Task: estimate the r²SCAN+rVV10 result for Ge2 Pt1 S2 in R-3, #148.
Answer: bulk elastic modulus 85 GPa

Q: What does HSEsol give for gallium(II) sulfide (GaS) in R-3m, #166?
A: The computed Eg is 2.63 eV.
Measurements on GaS (3-layer polytype, R-3m) find a band gap of 2.55 eV (film, room-temperature photoluminescence).

Task: estimate the r²SCAN result for a (111)-oriented surface of Ba1 Ga1 Nb1 O6 Sr1 in F-43m, #216.
Answer: surface energy per unit area 1.40 J/m2

Task: estimate the HSE result for Hf1 O6 Ti1 Tl4 in Amm2, #38.
Answer: computed band gap with SOC 2.24 eV, volumetric mass density 7.27 g/cm3 and E_hull (compound itself excluded from the hull) 13 meV per atom

Q: What does r²SCAN+rVV10 give for Hg1 Te3 in Im-3m, #229?
A: The ωp (E ∥ a) is 7.32 eV, the ωp (E ∥ b) is 7.32 eV, the c-axis plasma frequency is 7.32 eV and the ħω_p (largest principal component) is 7.32 eV.

Q: What does r²SCAN give for Al1 W3 in Fm-3m, #225?
A: The rms electron velocity at the Fermi level is 4.96 10⁵ m/s.

Task: estimate the isotropic Eliashberg theory in r²SCAN result for O2 S2 Sc3 in P-6m2, #187.
Answer: Tc from the isotropic Eliashberg equations using r2SCAN with any SOC correction applied 0.0 K

Q: What does r²SCAN with the coupling to phonons give for S1 Se3 Y4 in Cmmm, #65?
A: The r2SCAN electronic specific heat coefficient γ, including any spin-orbit correction is 10.63 mJ/(mol K²).